DFT results

Ni2SiO4 (Fd-3m), +1.5% biaxial strain in the (111) plane / PET-OMat-S (machine-learned potential) (remark: without LO-TO splitting) / highest Γ-point phonon frequency 790 cm⁻¹; vs lab value: unstrained Ni2SiO4 (Fd-3m): highest zone-centre phonon 848 cm⁻¹ (Raman)
MgY3S (Pm-3m, No. 221) / HSE06 / atomic volume 28.5 Å³ per atom
Cs2BaMg2S4 (C2/m, No. 12) / LDA / direction-averaged hole mass mh (harmonic mean) 1.147 mₑ
ZrAgZn2 (F-43m, No. 216) / MACE-MPA-0 (machine-learned potential) / atomic volume 17.3 Å³ per atom
InGaAlAs3 (Pmm2, No. 25) / PET-OMat-S (machine-learned potential) / min. optical phonon freq. at Γ (imag. as negative) 44.99 cm⁻¹ / average κL at room temperature 14.76 W m-1 K-1 / orientation-averaged phonon thermal conductivity at room temperature for isotopically pure material 14.83 W m-1 K-1
SnGe3Se2Te2 (Cm) / PBEsol / min. optical phonon freq. at Γ (imag. as negative) 52.34 cm⁻¹
CuSnF6 (P-1, No. 2), -1.5% uniaxial strain along [010] / PBEsol / maximum spin magnetic moment on a single atom 0.753 Bohr magnetons / strain-induced change in total energy 0.225 meV per atom / uniaxial stress (tension positive) -0.355 GPa
BaPtCd3 (I4mm, No. 107), on the lattice of BaPtIn3 / SevenNet-l3i5 (machine-learned potential) (remark: without LO-TO splitting) / highest Γ-point phonon frequency 144 cm⁻¹
Ba4Tl3InBi4 (Cm, No. 8) / PBEsol / transverse wave speed cT in a polycrystalline solid 1.412 km s⁻¹ / Debye temperature from elastic constants 138.5 K
HfZrAsP (P63mc, No. 186) / MS2 / DOS within ~0.2 eV of EF 0.238 states/eV per atom
SrCaPb2O6 (Pmc21, No. 26) / SevenNet-l3i5 (machine-learned potential) / atomic volume 14.8 Å³ per atom
InAl3N4 (Amm2), -2.4% uniaxial strain along [100] / r²SCAN / length of lattice vector a 3.116 Å / length of lattice vector b 6.406 Å / c-axis lattice parameter 9.202 Å / mass per unit volume 4.553 g/cm3 / average nearest-neighbor distance 1.909 Å / d_min(Al–first shell) 1.849 Å
Ag4S3O3 (P1, No. 1), +2% biaxial strain in the (100) plane, other dimensions held / r2SCANh (remark: doubtful) / calculated band gap 0.77 eV
Ti4AlSn (C2/m, No. 12) / PBEsol / atomic volume 17.0 Å³ per atom
SrZrPd2 (P4/mmm, No. 123), -1.5% biaxial strain in the (001) plane / rev-vdW-DF2 / atomic volume 21.7 Å³ per atom
scheelite-type CaZnF4 / PBEsol / static k value 12.7
NbWCr2 (Fm-3m, No. 225) / r²SCAN / formation energy from the elements 0.14 eV per atom
Ti3WCN (Imm2, No. 44) / PBEsol (remark: without LO-TO splitting) / highest Γ-point phonon frequency 755 cm⁻¹
In4Al2PAs5 (P3m1, No. 156) / PBEsol / formation energy from the elements -0.25 eV per atom
Cd2Zn3S2Se3 (R3m, No. 160) / r2SCAN+D4 / atomic volume 23.5 Å³ per atom
SrCaS2 (P4/mmm, No. 123), +1.5% biaxial strain in the (001) plane / r2SCAN+D3(BJ) / strain-induced change in total energy 4.800 meV per atom / average in-plane stress (σxx + σyy)/2 (tensile > 0) 2.058 GPa
Zr2Ti3VO2 (Imm2, No. 44) / PBEsol / mass per unit volume 6.061 g/cm3 / average nearest-neighbor distance 2.113 Å / length of lattice vector a 4.581 Å / length of lattice vector b 5.920 Å / c-axis lattice parameter 8.264 Å / mean Ti–neighbor distance (2 nearest neighbors) 2.063 Å
BaLaAg2Sb2 (P-3m1, No. 164), on the lattice of BaLaPd2Sb2 / PBEsol / DOS within ~0.2 eV of EF 0.579 states/eV per atom / orientationally averaged unscreened plasma frequency 2.222 eV / ab-plane unscreened plasma frequency 2.687 eV / ρ0λ averaged over transport directions 32.36 10⁻¹⁶ Ω m² / in-plane ρλ product 22.45 10⁻¹⁶ Ω m²
LiSe (Immm, No. 71) / PBEsol / formation energy from the elements -0.88 eV per atom
NaHClBr (Cm, No. 8) / HSE06 / calculated band gap 5.69 eV
Pb4PtS4Se (R-3m, No. 166) / rev-vdW-DF2 / formation energy from the elements -0.49 eV per atom
AlBN2 (P-4m2), +0.75% biaxial strain in the (110) plane / PET-MAD-S 1.6 (machine-learned potential) / strain-induced change in total energy 1.368 meV per atom / average in-plane stress (σxx + σyy)/2 (tensile > 0) 3.579 GPa
NiPtAl2 (P4/mmm, No. 123) / r²SCAN (remark: without LO-TO splitting) / highest Γ-point phonon frequency 343 cm⁻¹
MgHg3S4 (P-43m) / PBEsol / calculated minimum vertical band gap 0.366 eV
TiNb (Fd-3m, No. 227) / rev-vdW-DF2 / calculated band gap 0.00 eV
VWS3Se (P3m1, No. 156) / rVV10 / formation energy from the elements -0.86 eV per atom
La2CuOsSi6 (Amm2, No. 38) / LDA (remark: doubtful: it includes the strain energy of another functional's geometry) / LaCuSi3–LaOsSi3 mixing energy (I4mm endmembers as reference) -21.25 meV per atom